Li<sub>5</sub>NCl<sub>2</sub> (R-3m), (11-20) facet, 7.2 Å slab; HSE06 hybrid DFT; calculated lowest direct bandgap: 2.548 eV
HfSnO4 (P21212); GGA-PBEsol (remark: doubtful); directionally averaged hole effective mass (harmonic mean): 2.341 m0
ordered Mg<sub>0.5</sub>Zn<sub>0.5</sub>O (P-4m2); GGA-PBEsol; bulk modulus: 133 GPa
hexagonal Mn<sub>5</sub>Si<sub>3</sub>; GGA-PBE; mean density of states in a window of roughly ±0.4 eV centred on E<sub>F</sub>: 0.925 states/eV per atom; near-E<sub>F</sub> spin polarization: -0.11 %; largest local magnetic moment (spin contribution): 2.758 μB [measured: ordered moment = 2.3 μB (for Mn, the largest of the sites' moments)]
Cr-Fe compound CrFe<sub>2</sub> (Fmmm), (001) facet, 5.9 Å slab; MEAM (force field) (remark: not the ground state); surface formation energy: 2.4 J m-2
MgSiO3 (C2/m); GGA-PBE; crystallographic density D<sub>x</sub>: 3.546 g/cc; avg. NN distance r<sub>NN</sub>: 1.787 angstrom; lattice constant a: 10.79 angstrom; unit cell dimension b: 2.829 angstrom; cell parameter along the c axis: 6.377 angstrom; β angle of the conventional unit cell: 105.1 degrees [measured: MgSiO3 (high clinoenstatite (triclinic)): density = 3.075 g/cm³ (298 K)]
titanium(III) chloride, substitutional Fe impurity at the Ti site (FeTi) in a sheet, on 1 of 8 sublattice sites; GGA-PBE (remark: doubtful: the moment doesn't fit the electron count, so bands are partly filled on this k-mesh); net spin magnetization integrated over the cell: 10.12 μB; largest local magnetic moment (spin contribution): 3.533 μB
Al<sub>3</sub>As<sub>2</sub>Sb (P3m1), substitutional Ge impurity at the Sb site (GeSb), on 1 of 4 sublattice sites; GGA-PBEsol; substitution energy: 0.5 eV
sodium yttrium chloride (R-3), (11-20) facet, 10.5 Å slab; GGA-PBEsol; ionization potential (IP): 7.0 eV
ordered Hg<sub>0.5</sub>Zn<sub>0.5</sub>Te (P3m1), (11-20) facet, 8.9 Å slab; GGA-PBEsol; avg. NN distance r<sub>NN</sub>: 2.640 angstrom; distance between the top and bottom atomic planes of the slab: 7.406 angstrom; shortest nearest-neighbor distance: 2.569 angstrom
K2NaLiTa4O12 (Amm2); GGA-PBEsol; mean atomic volume: 13 Å^3/atom
ZnSb<sub>2</sub> (zinc antimonide) (Pa-3), (001) facet, 16.4 Å slab; r2SCAN+D4; mean density of states in a window of roughly ±0.2 eV centred on E<sub>F</sub>: 0.414 states/eV per atom
zinc-blende MgSe (F-43m), (110) surface, 4.2 Å film; GGA-PBEsol; avg. NN distance r<sub>NN</sub>: 2.497 angstrom; distance between the top and bottom atomic planes of the slab: 2.429 angstrom; shortest nearest-neighbor distance: 2.497 angstrom
CoAl7 (P2/m); PET-OMat-S (machine-learned potential); ΔH<sub>f</sub>: -0.1 eV per atom
Pb2MoWO8 (I-4); WC (remark: doubtful: it includes the strain energy of another functional's geometry); ΔH<sub>f</sub>: -1.9 eV per atom
Ti-Co-Ni-Al compound TiCoNiAl (P4mm); PET-OMat-S (machine-learned potential) (remark: without LO-TO splitting); highest optical phonon frequency at Γ: 363 cm-1
WTaO<sub>4</sub> (tungsten tantalum oxide) (P-42<sub>1</sub>m), substitutional Cl impurity at the O site (ClO) (next to 2 Ta and 1 W), on 1 of 16 sublattice sites; r2SCAN meta-GGA; lattice constant a: 4.970 angstrom; cell parameter along the c axis: 5.781 angstrom; mean dopant-site bond length (CN = 3): 2.410 angstrom; relative variation of the volume per atom: 3.804 %
ordered CdS<sub>0.2</sub>Te<sub>0.8</sub> (Cm), substitutional Sb impurity at the Cd site (SbCd) (site 4 of 5), on 1 of 15 sublattice sites; PET-OMat-S (machine-learned potential); substitution energy: 1.8 eV
TaSiC<sub>2</sub> (P6<sub>3</sub>mc), neutral C interstitial (C<sub>i</sub>), 32-site supercell; GGA-PBEsol; mean density of states in a window of roughly ±0.4 eV centred on E<sub>F</sub>: 0.330 states/eV per atom
rock-salt TiN (Fm-3m), (001) surface, 18.8 Å film; PET-OMat-S (machine-learned potential); surface formation energy: 1.1 J m-2
In<sub>6</sub>Se<sub>3</sub>Te<sub>2</sub>S (Cm); PBE+D3(BJ); ΔH<sub>f</sub>: -0.4 eV per atom
lanthanum copper oxytelluride (P4/nmm), (100) facet, 4.2 Å slab; GGA-PBE; surface formation energy: 0.4 J m-2
diamond-cubic germanium, substitutional N impurity (NGe), 3.12% N-doped; GGA-PBE; lattice constant a: 5.707 angstrom; mean dopant-site bond length (CN = 4): 2.142 angstrom; relative variation of the volume per atom: -3.053 %
Li<sub>2</sub>HCl (R-3m), (10-10) facet, 5.8 Å slab; r2SCAN meta-GGA; ionization potential (IP): 5.9 eV